Computed values

Q: What does rev-vdW-DF2 give for a neutral native tellurium interstitial in GeBi2Sb2Te7 (P-3m1) (36-atom supercell, referenced to the pure elements) (remark: doubtful)?
A: The defect formation enthalpy ΔHf is 1.85 eV.

Q: What does PBE0 give for a sheet of MoSeTe (P63mc) (1 monolayer)?
A: The calculated Eg^dir is 2.392 eV.

Task: estimate the DFT-PBEsol result for P substituting for S in PtS (P42/mmc) (under -1% of biaxial strain in the (001) plane, 1 in 16).
Answer: lattice constant a 3.439 angstrom, unit-cell parameter c 6.147 angstrom, mean distance between the dopant and its 4 nearest neighbours 2.288 angstrom and volume change per atom 0.443 %

Q: What does DFT-PBE give for rhombohedral LaGaO3 (R-3c)?
A: The G_VRH is 75.33 GPa, the aggregate Young's modulus Y (VRH) is 195.5 GPa, the c11 is 278.7 GPa, the c12 is 124.8 GPa, the c13 is 90.50 GPa and the c33 is 279.4 GPa.

Task: estimate the PBE0@PBE result for Na3SbO4 (P-43n).
Answer: calculated largest eigenvalue gap in the neighborhood of the Fermi level 4.852 eV and calculated gap between the highest occupied and lowest unoccupied levels 4.852 eV

Q: What does DFT-PBE give for a neutral missing tellurium atom (site 1 of 2) in ordered CdS0.25Se0.25Te0.5 (P3m1) (periodic cell with 32 atoms)?
A: The mean outward relaxation of the nearest neighbours around the defect is -0.231 angstrom and the maximum atomic displacement in the host lattice is 0.821 angstrom.

Q: What does DFT-PBEsol give for the (100) surface of In (I4/mmm) (7.7 Å film) (remark: doubtful)?
A: The near-Fermi-level density of states (DOS, window half-width ≈ 0.2 eV) is 0.435 states/eV per atom.

Q: What does PET-OMat-S (machine-learned potential) give for a neutral silicon-on-ruthenium antisite defect (site 1 of 4) in RuNiSi (Pm) (24-atom supercell, referenced to the pure elements)?
A: The defect formation enthalpy ΔHf is 0.44 eV.

Task: estimate the DFT-PBE result for an ordered PdGe0.5Si0.5(010) slab (Pmc21) (6.3 Å thick).
Answer: E_surf 1.42 J/m^2

Q: What does rSCAN give for a neutral missing nitrogen atom (site 1 of 2) in Ta2N (P-31m) (periodic cell with 27 atoms)?
A: The near-Fermi-level density of states (DOS, window half-width ≈ 0.4 eV) is 0.458 states/eV per atom.

Q: What does DFT-PBEsol give for CaZn5B2N6 (I4/mmm) (remark: doubtful: it includes the strain energy of another functional's geometry)?
A: The enthalpy of mixing ΔH_mix from the P4/mmm end members Ca3BN3 and Zn3BN3 is 59.04 meV atom⁻¹.

Task: estimate the r2SCAN+rVV10 result for a sheet of HfSSe (P3m1) (1 monolayer) (remark: doubtful: it includes the strain energy of another functional's geometry).
Answer: formation enthalpy -1.65 eV per atom

Task: estimate the DFT (LDA) result for Bi2SeTe2 (R3m) (remark: doubtful: it includes the strain energy of another functional's geometry).
Answer: formation enthalpy -0.23 eV per atom
When Bi2SeTe2 (R-3m) is measured, the formation enthalpy is -102 kJ/mol (at 298 K, by electromotive force measurements).

Task: estimate the rigid-ion Morse (force field) result for a Mg2SiO4(010) slab (Pbam) (8.8 Å thick).
Answer: E_surf 1.72 J/m^2

Task: estimate the DFT-r2SCAN result for Sb substituting for Si in 3C-SiC (F-43m) (1 in 16) (remark: doubtful: it includes the strain energy of another functional's geometry).
Answer: substitution energy 4.48 eV

Task: estimate the DFT-PBE result for HfZr2N2 (P2/m).
Answer: atomic volume 14.4 A^3/atom